First-principles data

r2SCANh gives SrSiF6 (R-3) a theoretical smallest direct gap of 9.055 eV. HSE06 predicts that α-molybdenum(VI) oxide (Pnma) (+0.8% equibiaxial strain in (010)) has a theoretical smallest direct gap of 4.298 eV. Experimentally, MoO3 (orthorhombic alpha-MoO3, Pnma) has a smallest direct gap of 3.2 eV (nanostructure, diffuse reflectance spectroscopy). HSE06 gives Ba2La2Cu2Se3S3 (Pm) a theoretical band gap of 1.74 eV. sX-LDA predicts that KVSe2O8 (C2/m) has a theoretical band gap of 3.91 eV. PBEsol gives TiCo2Si6 (titanium cobalt silicide) (P-3m1) (-3% biaxial strain in (11-20), no Poisson relaxation) a density of states within about 0.2 eV of the Fermi level of 0.346 states/eV per atom, an energy relative to the unstrained cell of 32.42 meV/atom and a mean in-plane stress, positive in tension of -12.91 GPa. MN12-L predicts that Mg4Pt2Ag (R-3m) (-2.4% biaxial strain in the (0001) plane) has a density of states within about 0.2 eV of the Fermi level of 0.358 states/eV per atom. HSE06 gives NaAg2AlF6 (Fm-3m) (at 3 GPa) a theoretical smallest direct gap of 4.795 eV and a hole mass (harmonic mean over directions) of 3.310 m_e. SevenNet-l3i5 (machine-learned potential) gives CuNi2In (I-4m2) a volume of 13.4 Å³/atom. rVV10 gives C2N2O6S2 (C2/c) (at a pressure of 1.5 GPa) a theoretical band gap of 3.64 eV. r²SCAN predicts that MnRh (Pm-3m) (spins up-up-down) has a magnetic moment of 0.81 μB/atom. optB88-vdW predicts that titanium monoantimonide (P213) (remark: doubtful: it includes the strain energy of another functional's geometry) has a formation energy of -0.34 eV/atom. Experimentally, TiSb (P63/mmc) has a formation enthalpy of -140.6 kJ/mol (combustion calorimetry). PBEsol predicts that Li2CN2 (I4/mmm) (-1% biaxial strain in the (001) plane) has a lowest optical phonon at the zone centre (negative if imaginary) of 288.2 cm⁻¹, a mean electronic relative permittivity of 2.777, a long-wavelength refractive index (mean over directions) of 1.667 and a birefringence (extraordinary less ordinary index) of 0.457.